[r2SCAN] Ta3GeSi5 in C2: lattice constant a = 4.810 Å, lattice constant b = 8.346 Å, lattice constant c = 6.587 Å, density = 9.493 g/cm³, mean distance to the nearest neighbour = 2.566 Å, β of the conventional cell = 90.10 °
[r2SCAN] HfZr4CN4 in I4mm, Pb substituting for Zr (site 3 of 4), 1 in 20: lattice constant a = 3.269 Å, lattice constant c = 23.16 Å, mean distance from the doped site to its 6 nearest neighbours = 2.492 Å, change in volume per atom = 1.704 %
[r2SCAN] Cd₅Hg₂Se₇ in P1, #1: lattice constant a = 4.353 Å, lattice constant b = 9.706 Å, lattice constant c = 10.64 Å
[r2SCAN] Ga3AlP4 in P3m1, In substituting for Al (site 1 of 2), 1 in 6: lattice constant a = 3.860 Å, lattice constant c = 25.46 Å, mean distance from the doped site to its 4 nearest neighbours = 2.512 Å, change in volume per atom = 0.952 %
[r2SCAN] ZrIn3 in I4/mmm: lattice constant a = 4.255 Å, lattice constant c = 9.886 Å, density = 8.084 g/cm³, mean distance to the nearest neighbour = 3.009 Å, shortest distance between two atoms = 3.009 Å [experimental value: a = 4.248, c = 9.785 Å (powder X-ray diffraction)]
[r2SCAN] ordered ZnS₀.₂₅Se₀.₂₅Te₀.₅ in I4̄, #82, Se-site Cl, 1-in-4 replacement: lattice constant a = 5.839 Å, lattice constant c = 11.71 Å, mean distance from the doped site to its 4 nearest neighbours = 2.603 Å, change in volume per atom = 1.433 %
[r2SCAN] In₃Ga₄PAs₆ in R3m, #160: lattice constant a = 4.118 Å, lattice constant c = 70.96 Å
[r2SCAN] Tl₃CO₃F in P6₃/m, #176: lattice constant a = 7.516 Å, lattice constant c = 6.011 Å
[r2SCAN] ordered Hg₀.₅Mg₀.₅S₀.₇₅Te₀.₂₅ in P4mm, #99: lattice constant a = 3.781 Å, lattice constant c = 12.71 Å, density = 6.155 g/cm³, mean distance to the nearest neighbour = 2.599 Å, mean distance from Hg to its 4 nearest neighbours = 2.751 Å
[r2SCAN] Ge7Si3 in Cm: lattice constant a = 13.13 Å, lattice constant b = 3.959 Å, lattice constant c = 9.694 Å
[PBEsol] RuSn₂ in I4/mcm, #140, Ru-site Ag, 1-in-8 replacement: lattice constant a = 6.419 Å, lattice constant c = 5.693 Å, mean distance from the doped site to its 10 nearest neighbours = 2.872 Å, change in volume per atom = 1.643 %
[r2SCAN] Pd₉CuIn₂ in P4/mmm, #123: lattice constant a = 3.976 Å, lattice constant c = 11.67 Å